Simulation summary

At the PBE+U level, KNiP3O9 (space group R3) shows an energy of formation of -2.5 eV per atom. At the DFT-PBEsol level, La3Sn (space group Pm-3m) (remark: doubtful) shows a mean Fermi velocity of 3.216 10⁵ m/s. According to DFT-PBE, a freestanding sheet of NbMoTe₄ has a work function of 5.1 eV. At the DFT-PBEsol level, BaCaCd2Si2 (space group Pmm2) shows a density of 4.792 g/cm³, a mean distance to the nearest neighbour of 2.831 Å and a lattice constant a of 4.457 Å. At the PET-MAD-S 1.6 (machine-learned potential) level, MoRuN₂ (space group R-3m, no. 166) shows a bulk modulus of 283 GPa. At the MACE-MPA-0 (machine-learned potential) level, Al₂Ga₂InYP₆ (space group Cm, no. 8) ((010)-plane biaxial strain: -1.6%) shows a volume of 23 Å³ per atom. According to DFT-r2SCAN, Ca₃SiO (space group Imma, no. 74) has a volume of 21 Å³ per atom. In experiments on Ca3SiO (Pnma), the volume is 20.98 Å³/atom (diffraction). At the revPBE level, ordered MgS₀.₅Se₀.₅ (space group P-4m2, no. 115) shows a lowest optical phonon at the zone centre (negative if imaginary) of 111.3 cm⁻¹.